Cd4SnS3Te2 (R3m) / rev-vdW-DF2 / V/N 24.1 Å³ per atom
Co2PdNi9 (P4/mmm) / r2SCAN / V/N 11.0 Å³ per atom
C2Fe3Ga (P63/mmc) / r2SCAN / compression modulus 204 GPa
FePd5Sb (P4/mmm), -2.25% axial strain along [110] at fixed cross-section / HSE06 / density of states within about 0.4 eV of the Fermi energy 0.199 states/eV per atom / largest on-site spin moment 3.924 Bohr magnetons
Ni2AgSn4 (R-3m) / PBEsol / calculated bandgap 0.00 eV
Bi2OSSr5 (P4/mmm) / TASK / direction-averaged hole mass m_h (harmonic mean) 0.310 mₑ
Pd12Ta2V (I4/m) / SevenNet-0 (machine-learned potential) / elastic modulus C44 62.07 GPa / Poisson's ratio (Hill) 0.410 / longitudinal wave speed c_L in a polycrystal 4.324 km/s / transverse elastic wave velocity in the polycrystal 1.692 km/s / Debye temperature from elastic constants 229.4 K
ordered Na0.8Cs0.2H (R-3m) / LDA (remark: doubtful: it includes the strain energy of another functional's geometry) / ΔH_f -0.32 eV per atom
AlZnZr2 (Pmmm) / HSE12 (remark: without LO-TO splitting) / top zone-centre optical mode 279 cm^-1
Cu4Fr3Rb (Pmmm) / HSE06 / V/N 43.6 Å³ per atom
NiAs-type PtSn (P63/mmc) / LDA (remark: doubtful: it includes the strain energy of another functional's geometry) / ΔH_f -0.59 eV per atom; vs expt.: formation enthalpy -117.2 kJ/mol (298 K, direct calorimetry)
HfPtSe8Zr2 (P1) / rev-vdW-DF2 (remark: doubtful: the gap is so narrow that the bands may be inverted) / average electron effective mass 0.69 mₑ
Au9NiTa2 (P4/mmm) / SevenNet-0 (machine-learned potential) / G_VRH 8.86 GPa / Young's modulus E in the Hill approximation 26.09 GPa / elastic modulus C11 170.7 GPa / elastic modulus C12 156.2 GPa / elastic modulus C13 147.7 GPa / elastic modulus C33 167.3 GPa
Ba3O7Ti2 (Imm2) / rigid-ion Morse (force field) (remark: doubtful) / V/N 14.3 Å³ per atom
Ag2Cu5Ni (Pmmm) / EAM (force field) (remark: doubtful: it relaxed to a cell whose proportions differ from the given one's by over 8%; without LO-TO splitting) / top zone-centre optical mode 250 cm^-1
CeSn (I41/amd) / BLYP (remark: doubtful: it includes the strain energy of another functional's geometry) / ΔH_f -0.39 eV per atom
Pb2Hg2STe3 (P3m1) / MACE-MPA-0+D3(BJ) (machine-learned potential) / V/N 37.3 Å³ per atom
B4MgSn (P6/mmm) / r2SCAN / density of states within about 0.2 eV of the Fermi energy 0.275 states/eV per atom
C5H11NO2 (P21/c), P = 6 GPa / rVV10 (remark: doubtful: two programs disagree under rVV10) / average electron effective mass 3.94 mₑ
AgHf5In4 (P4/mmm) / r2SCAN / ΔH_f -0.19 eV per atom
Ni5PtAl2 (I4/mmm) / r2SCAN / a 5.068 Å / unit-cell edge length c 7.298 Å / mass per unit volume 9.613 g cm⁻³ / mean nearest-neighbour (NN) spacing 2.534 Å
Ga3MnNi2 (P4/mmm), using the MnNi2Al3 cell parameters / PBEsol / density of states within about 0.4 eV of the Fermi energy 0.503 states/eV per atom / G_VRH 57.16 GPa / Young's modulus E in the Hill approximation 154.3 GPa / elastic modulus C11 220.0 GPa / elastic modulus C12 134.2 GPa / elastic modulus C13 159.5 GPa
Cu2N2Ti (P-3m1) / PBEsol / density of states within about 0.2 eV of the Fermi energy 0.167 states/eV per atom / G_VRH 96.75 GPa / Young's modulus E in the Hill approximation 249.8 GPa / elastic modulus C11 381.8 GPa / elastic modulus C12 128.8 GPa / elastic modulus C13 143.6 GPa
BHfZr (P2/m) / r2SCAN / minimum first-shell coordination distance d_min of Zr 2.520 Å / maximum distance from Zr to its first-shell neighbors 3.275 Å
As4Fe2MoW (Pm) / vdW-DF2 / magnetic moment 0.49 μB/atom
AuCoIn6NiPd (Pm), (001) biaxial strain, ε = +1.5% / r2SCAN / density of states within about 0.2 eV of the Fermi energy 0.331 states/eV per atom / average in-plane normal stress (+ tensile, − compressive) 2.540 GPa
Al5Co4Mo (P4/mmm) / MACE-MPA-0 (machine-learned potential) / compression modulus 173 GPa
Cs3NbO4 (I-42m) / HSE06 / compression modulus 27 GPa
FHLa2S2 (P-6m2) / HSE06 / Debye temperature from elastic constants 385.2 K
Br6KV2 (P-31m), collinear AFM, moments changing sign from one (0001) plane to the next / PBEsol / density of states within about 0.4 eV of the Fermi energy 0.690 states/eV per atom / largest on-site spin moment 2.178 Bohr magnetons / energy relative to the solution obtained from ferromagnetic initial spins 1.69 meV per V atom
Ge2MoZr2 (P4/mbm), using the Ti2MoGe2 cell parameters / HSE06 / density of states within about 0.2 eV of the Fermi energy 0.192 states/eV per atom / G_VRH 156.8 GPa / Young's modulus E in the Hill approximation 398.1 GPa / elastic modulus C11 459.2 GPa / elastic modulus C12 221.8 GPa / elastic modulus C13 202.6 GPa
AlLiNbRh (F-43m) / rSCAN / ΔH_f -0.60 eV per atom